SevenNet-0 (machine-learned potential) gives Al8C3Ge3 (C2/m) (remark: doubtful: it relaxed to a cell whose proportions differ from the given one's by over 8%; without LO-TO splitting) a highest Γ-point phonon frequency of 665 cm^-1.
PET-OMat-S (machine-learned potential) gives ordered GaP0.5Sb0.5 (P3m1) (constrained to the In2PSb lattice) (remark: without LO-TO splitting) a highest Γ-point phonon frequency of 249 cm^-1.
EAM (force field) gives AlCu (P-6m2) (remark: doubtful: it relaxed to a cell whose proportions differ from the given one's by over 8%; without LO-TO splitting) a highest Γ-point phonon frequency of 285 cm^-1.
DFT (PBE) predicts that VZn3 (Pm-3m) (remark: without LO-TO splitting) has a highest Γ-point phonon frequency of 260 cm^-1.
PBE+D3(BJ) predicts that HfSSe (P3m1) (ε_[0001] = +3%, uniaxial) (remark: without LO-TO splitting) has a highest Γ-point phonon frequency of 304 cm^-1.
PET-OMat-S (machine-learned potential) predicts that MnFe2PtNi12 (R-3m) (remark: without LO-TO splitting) has a highest Γ-point phonon frequency of 293 cm^-1.
DFT (PBEsol) predicts that MoIr3 (Pm-3m) (remark: without LO-TO splitting) has a highest Γ-point phonon frequency of 164 cm^-1.
GFN1-xTB (tight binding) predicts that rock-salt titanium nitride (under +1.5% shear between [001] and [110]) (remark: without LO-TO splitting) has a highest Γ-point phonon frequency of 286 cm^-1.
MACE-MPA-0 (machine-learned potential) gives ordered Sn0.5Si0.25Ge0.25S2 (Pmmm) (remark: without LO-TO splitting) a highest Γ-point phonon frequency of 348 cm^-1.
In the lab, MoSi2 (I4/mmm) at ambient pressure shows a highest zone-centre phonon of 440 cm⁻¹ (Raman scattering). PET-OMAD-S (machine-learned potential) predicts that α-molybdenum disilicide (pressurized to 6 GPa) (remark: without LO-TO splitting) has a highest Γ-point phonon frequency of 428 cm^-1.
Experimentally, unstrained SrC2 (I4/mmm) has a highest zone-centre phonon of 1847 cm⁻¹ (powder, Raman). PET-OMat-S (machine-learned potential) predicts that tetragonal strontium carbide (ε_[001] = +2%, uniaxial) (remark: without LO-TO splitting) has a highest Γ-point phonon frequency of 1836 cm^-1.
Experimentally, unstrained ZnTe (zinc blende, F-43m) has a highest zone-centre phonon of 177 cm⁻¹ (single crystal, 300 K, off-resonance Raman). DFT-LDA gives B1 zinc telluride (constrained to the MnTe lattice) (remark: without LO-TO splitting) a highest Γ-point phonon frequency of 97 cm^-1.